Computed values

cubic Co (cobalt metal) (Fm-3m, No. 225), under 20 GPa pressure | PBEsol | density of states within about 0.2 eV of the Fermi level 1.085 states/eV per atom | mean Fermi velocity 3.882 10⁵ m/s | spin polarisation near the Fermi level -68.71 % | largest spin moment on one atom 1.638 μB | Drude plasma energy (mean over directions) 7.734 eV | resistivity times mean free path, ρλ (mean over directions) 4.301 10⁻¹⁶ Ω m² [measured: Co (P63/mmc): product of resistivity and mean free path 12.2 10⁻¹⁶ Ω m² (film, by Fuchs' model, Fuchs-Sondheimer fit of resistivity against thickness); Co (P63/mmc) at ambient pressure: plasma energy 3.97 eV (Drude fit by eye to infrared optical constants); Co (cubic close-packed (fcc), nanocrystalline, Fm-3m): ordered moment 1.8 μB (film, 21.6 nm, for Co, 300 K, SQUID magnetometry)]
monoclinic Ga4P2AsSb (Cm, No. 8) | PBEsol (remark: without LO-TO splitting) | highest zone-center phonon 362 cm-1
monoclinic ZrTiO4 (zirconium titanate) (Pc, No. 7) | MACE-MPA-0 (machine-learned potential) | volume 11 Å³/atom
orthorhombic HfNbTaN3 (Amm2, No. 38) | r2SCAN | formation energy -1.4 eV/atom
InGaS2 (P4/mmm) | r2SCAN | bulk modulus 69 GPa
monoclinic NaN3 (sodium azide) (C2/m, No. 12), under 4.5 GPa pressure | HSE06@PBE | calculated band gap 5.6 eV
CuGaOTe (R3m), at 2 GPa | r2SCAN | density of states within about 0.2 eV of the Fermi level 0.371 states/eV per atom
hcp titanium, biaxial ε_∥ = -1%, (0001) plane | PBE | lattice constant a 2.904 Å | lattice constant c 4.680 Å | density 4.650 g/cm³ | mean distance to the nearest neighbour 2.879 Å | shortest distance from Ti to its first shell of neighbours 2.879 Å | longest distance from Ti to its first shell of neighbours 2.904 Å [measured: unstrained Ti (P63/mmc): density 4.5 g/cm³ (298 K); unstrained Ti (α (hcp), P63/mmc): a = 2.95, c = 4.65 Å]